Within r²SCAN, ordered W$_{0.75}$Mo$_{0.25}$Os in P$\bar{6}$m2, #187 is found to have a volume of 14.9 Å³ per atom. Within r²SCAN, C1 Re9 in P$\bar{6}$m2, #187 is found to have a volume of 13.8 Å³ per atom. Within r2SCAN+rVV10, ordered SiSb$_{0.5}$As$_{1.5}$ in Pbam, #55 is found to have a volume of 24.5 Å³ per atom. Within HSE06, B1 Be1 P1 S1 in R3m, #160 is found to have a volume of 12.9 Å³ per atom. Within r²SCAN, Ni3Ga4 in Ia-3d is found to have a volume of 13.0 Å³ per atom. In experiments on it, the volume is 13.27 Å³/atom (diffraction). Within r²SCAN, Ba1 Cu4 Se4 Tl1 in Cmmm, #65 is found to have a volume of 21.4 Å³ per atom. Cu3 O19 Ta7 in P6$_3$/m, #176 was studied in r2SCANh, where its volume equals 11.6 Å³ per atom. As2 Cu1 Rb5 in P6$_3$/mmc, #194 was studied in r2SCAN+rVV10, where its volume equals 36.7 Å³ per atom.